Calculated properties

- AlCu (Cm): DFT-PBEsol V/N 13.1 Å^3/atom [observed: AlCu (C2/m): volume 14.03 Å³/atom (diffraction)]
- aluminum tantalate (Cmmm): revTPSS V/N 10.5 Å^3/atom [observed: AlTaO4 (C2/m): volume 11.73 Å³/atom (diffraction)]
- ScSbO3 (C2/m): DFT-PBEsol V/N 13.7 Å^3/atom
- Si5C (P3m1): GFN1-xTB (tight binding) V/N 18.3 Å^3/atom
- SiSSe (Cc): hybrid DFT (HSE06) V/N 24.7 Å^3/atom
- Pb2STe (I-42d): PET-OMAD-S (machine-learned potential) V/N 39.9 Å^3/atom
- MgPdNiIn (F-43m): BLYP V/N 16.9 Å^3/atom
- SrMg6Ga2 (P4/mmm): hybrid DFT (HSE06) V/N 23.8 Å^3/atom
- In4Sn2TeS (I-4): hybrid DFT (HSE06) V/N 33.6 Å^3/atom
- GaB2NAs2 (P3m1), at a pressure of 6 GPa: DFT (r2SCAN) V/N 12.6 Å^3/atom
- Ba2Sb2O7 (C2/m): DFT (LDA) V/N 19.4 Å^3/atom
- WGe5C6 (C222), at a pressure of 12 GPa: PET-OMAD-S (machine-learned potential) V/N 11.5 Å^3/atom
- Ag3NiIn2 (Pm): SevenNet-0 (machine-learned potential) V/N 18.1 Å^3/atom
- Sr2ZnTe2F2 (P-4m2): SevenNet-0+D3(BJ) (machine-learned potential) V/N 23.7 Å^3/atom
- CsRb2Na3As2 (R-3m): vdW-DF3-opt2 V/N 36.9 Å^3/atom
- HgCd4SeTe4 (R3m), +1.5% biaxial strain in the (0001) plane: DFT-PBEsol V/N 33.5 Å^3/atom
- Nb4AsP3 (C2), -1.5% biaxial strain in the (001) plane: DFT-PBEsol V/N 15.6 Å^3/atom
- ScPtAu (I4mm): PET-OMat-S (machine-learned potential) V/N 18.0 Å^3/atom
- magnesium silicide (Fm-3m), under biaxial strain of +3% in the (110) plane: hybrid DFT (HSE06) V/N 22.2 Å^3/atom [observed: unstrained Mg2Si (Fm-3m): volume 21.22 Å³/atom (diffraction)]
- Nb2Ti3Mn (R-3m): DFT-PBEsol V/N 15.7 Å^3/atom
- Cd2MgS3 (Imm2): PET-OMAD-S (machine-learned potential) V/N 24.0 Å^3/atom
- KAlSbH (R3m): vdW-DF3-opt1 V/N 25.2 Å^3/atom
- Mg2TeSe (P4/mmm), (1+1) SL: DFT (r2SCAN) V/N 23.5 Å^3/atom
- BaYSe2F (P4/mmm), under biaxial strain of -2% in the (001) plane: PET-MAD-S 1.6 (machine-learned potential) V/N 26.4 Å^3/atom
- Si9C (R3m): vdW-DF3-opt1 V/N 18.3 Å^3/atom
- La2AlCd (P4/mmm): DFT-PBEsol V/N 27.5 Å^3/atom
- LaCu2GeSi (I4mm): DFT-PBEsol V/N 17.1 Å^3/atom
- TaNi6Sn (P4/mmm): rev-vdW-DF2 V/N 12.5 Å^3/atom
- Pb5ZnS5Te (Cm): r²SCAN0 V/N 27.9 Å^3/atom
- CuAg (P-6m2): DFT (r2SCAN) V/N 14.6 Å^3/atom
- SrCu2O2 (I4_1/amd), +1% uniaxial strain parallel to [001]: DFT-PBEsol V/N 14.3 Å^3/atom
- Al2SeS (Pmn2_1): PET-MAD-S 1.6 (machine-learned potential) V/N 24.5 Å^3/atom